First-principles data

DFT (PBEsol) predicts that Cu2FeCl4 [I-42m] has an atomic volume of 20.8 Å3/atom. r2SCAN+SOC predicts that Ba2CaAl [P4/mmm] has an atomic volume of 44.8 Å3/atom. GFN1-xTB (tight binding) predicts that B2NP [R3m] (+1.5% biaxial strain in the (0001) plane) has a computed lowest direct band-gap energy E_dir of 0.796 eV. Experimentally, unstrained Cu2CdGeSe4 (tetragonal stannite, I-42m) has a = 5.748, c = 11.053 Å (diffraction). Experimentally, unstrained Cu2CdGeSe4 (α, stannite type, I-42m) has a density of 5.45 g/cm³. r2SCAN meta-GGA predicts that stannite Cu2CdGeSe4 [I-42m] (+0.8% uniaxial strain along [100]) has a c of 11.04 Å, a theoretical density of 5.637 g/cm^3, an average nearest-neighbor distance ⟨dNN⟩ of 2.441 Å, a shortest Se nearest-neighbour distance of 2.408 Å, a maximum distance from Se to its first-shell neighbors of 2.665 Å and a mean ε_trans of -0.311 %. r2SCAN+D4 gives rhombohedral BeCd2ZnTe4 [#160] a directionally averaged hole effective mass (harmonic mean) of 0.277 m_0. SevenNet-0 (machine-learned potential) predicts that Na2SiSO6 [R3] (remark: without LO-TO splitting) has an ω_max(Γ) of 860 cm⁻¹. SCAN+rVV10 gives tetragonal ordered Cs0.5Rb0.5F [#123] an atomic volume of 21.1 Å3/atom. r2SCAN meta-GGA gives tetragonal W2TiAl [#131] a density of states within about 0.2 eV of the Fermi energy of 1.023 states/eV per atom. HSEsol gives cubic TiRh7 [#225] an atomic volume of 13.3 Å3/atom. HSE06 hybrid DFT gives L21 TaCo2Al (-1.5% biaxial strain in the (001) plane) a computed band-gap energy of 0.00 eV. HSE06 hybrid DFT gives tetragonal ScNb2Si [#123] a lowest q = 0 optical phonon frequency ν_opt (minus sign if imaginary) of 145.3 cm⁻¹. DFT (PBEsol) gives trigonal SrGe2Te3 [#164] a formation energy per atom of -0.57 eV atom⁻¹. MACE-MPA-0 (machine-learned potential) gives orthorhombic ordered BaSn0.5Ge0.5 [#38] (+1.5% biaxial strain in the (001) plane) an atomic volume of 37.4 Å3/atom. HSE06 hybrid DFT predicts that triclinic Cs2Hg3Zr2S8 [#2] has a formation energy per atom of -1.05 eV atom⁻¹. DFT (PBEsol) gives cubic Re2CoGa [#216] a formation energy per atom of 0.12 eV atom⁻¹. r2SCAN meta-GGA predicts that tetragonal ordered Sn0.5Ge0.5O2 [#119] (-2.4% biaxial strain in the (001) plane, other dimensions held) has a computed lowest direct band-gap energy E_dir of 3.131 eV. DFT (PBEsol) predicts that tetragonal LaMn2AlGaSi [#99] has a bulk modulus B0 of 100 GPa. r2SCAN+D3(BJ) gives orthorhombic InSbS3 [#36] (+2.4% uniaxial strain along [010], other dimensions held) an energy relative to the unstrained structure of 1.482 meV atom⁻¹ and a uniaxial stress (+ tensile, − compressive) of 0.766 GPa. AM05 gives Ca2ZnTe3 [P6322] an atomic volume of 29.4 Å3/atom. PET-OMAD-S (machine-learned potential) gives trigonal NaPbIrH6 [#156] an elastic modulus C11 of 65.99 GPa, an elastic modulus C12 of 18.99 GPa, an elastic modulus C13 of -1.08 GPa, an elastic modulus C33 of 50.36 GPa and an elastic modulus C44 of 0.89 GPa. Measurements on unstrained PtSn2 (Fm-3m) find a volume of 22.25 Å³/atom (diffraction). optB88-vdW gives fluorite-type PtSn2 [Fm-3m] (-1.2% biaxial strain in the (110) plane) an atomic volume of 24.2 Å3/atom. HSE06 hybrid DFT gives hexagonal Ga2Sb [#194] an atomic volume of 21.8 Å3/atom. DFT (PBEsol) predicts that LuSbTe [I4/mmm] has a theoretical density of 8.958 g/cm^3, an average nearest-neighbor distance ⟨dNN⟩ of 3.040 Å, a lattice parameter along the a axis of 4.169 Å, a c of 18.10 Å and a Te-site bond length averaged over the 5 nearest neighbours of 3.089 Å. r2SCAN+SOC predicts that Ti6AlSb2 [P-62m] has an atomic volume of 18.3 Å3/atom.